Within DFT-r2SCAN, KOH·H2O (space group P21/c, No. 14) is found to have a low-frequency dielectric constant of 6.3.
Within r2SCAN+U and HSE06, CaV(CO3)2 (space group R-3) is found to have a low-frequency dielectric constant of 6.8.
Within r2SCAN and r2SCAN+rVV10, In2Te2Se (space group Cc, No. 9) is found to have a low-frequency dielectric constant of 12.4.
Within r2SCAN and r2SCAN+rVV10, alpha-GeSe (space group Pnma) is found to have a low-frequency dielectric constant of 19.1.
Ca4AsNTe (space group Cmcm, No. 63) was studied in r2SCAN and r2SCAN+rVV10, where its low-frequency dielectric constant equals 23.9.
Within r2SCAN and r2SCAN+rVV10, Ca(NH3)2(BH4)2 (space group Pbcn, No. 60) is found to have a low-frequency dielectric constant of 4.8.
RbBrO3 (space group R3m) was studied in DFT-r2SCAN, where its low-frequency dielectric constant equals 5.9.
CsMgPO4·6H2O (space group P63mc, No. 186) was studied in r2SCAN and r2SCAN+rVV10 (remark: has imaginary modes), where its low-frequency dielectric constant equals 6.8.
KH2PO3S (space group Cm, No. 8) was studied in DFT-r2SCAN, where its low-frequency dielectric constant equals 5.8.
Within PBEsol+U, La2CoMnO6 (space group R-3) is found to have a low-frequency dielectric constant of 30.0. Experimentally, La2CoMnO6 (monoclinic double perovskite, P21/c) has a static permittivity of 11.8 (ceramic, 300 K, infrared reflectivity).
Within r2SCAN and r2SCAN+rVV10, BaSb (space group P-6m2) is found to have a low-frequency dielectric constant of 14.5.
Within r2SCAN and r2SCAN+rVV10, YSb3S6 (space group P21/m, No. 11) is found to have a low-frequency dielectric constant of 36.0.